| Crystal | Symmetry | System | Functional | Remark | Result | experimental value |
|---|---|---|---|---|---|---|
| B2 CuZn | - | -1.2% biaxial strain in the (110) plane | PBE | - | volume 13 Å³/atom | unstrained CuZn (Pm-3m): volume 12.77 Å³/atom (diffraction) |
| cubic Mo₃Pd | Pm3̄m | on the lattice of Mo3Ni | PBEsol | - | Poisson's ratio (Hill average) 0.333; longitudinal speed of sound in a polycrystal 6.758 km/s; transverse speed of sound in a polycrystal 3.385 km/s; elastic Debye temperature 468.6 K | - |
| tetragonal Pb₂ZrTiO₆ | P4mm | - | PBEsol | - | static dielectric constant 126 | PbZr0.5Ti0.5O3 (tetragonal perovskite, mainly c-axis oriented, slight rhombohedral content, P4mm): static permittivity 250 (film, along c, 300 K, LCR meter) |
| monoclinic NbV₃O₈ | C2/m | - | PBEsol | - | formation energy -2.5 eV/atom | - |
| orthorhombic KAuO₅ | Ibam | - | MACE-MPA-0+D3(BJ) (machine-learned potential) | doubtful: it relaxed to a cell whose proportions differ from the given one's by over 8%; without LO-TO splitting | highest zone-center phonon 791 cm-1 | - |
| B1 MgO | - | - | GLLB-SC | - | calculated band gap 8.3 eV | band gap 7.7 eV (direct, optical) |
| AgCuS2 | P21/c | +2.4% biaxial strain in the (001) plane | LDA | - | calculated band gap 0.0 eV | - |
| orthorhombic RuCoPtSi₆ | Imm2 | +1% biaxial strain in the (100) plane | PBE | - | volume 15 Å³/atom | - |